{"formula": "GaS (gallium monosulfide)", "sg": "R-3m", "xc": "r²SCAN+D4", "static dielectric constant ε0": 8, "experiment": "GaS (P63/mmc): static permittivity = 8.63 (average over crystal directions)"}
{"formula": "BeZnO2", "sg": "I-42d", "xc": "r²SCANh", "static dielectric constant ε0": 8}
{"formula": "orthorhombic perovskite barium lead oxide", "xc": "r²SCAN0", "static dielectric constant ε0": 23}
{"formula": "tetradymite Bi2Te2S", "xc": "r²SCAN+D4", "static dielectric constant ε0": 60}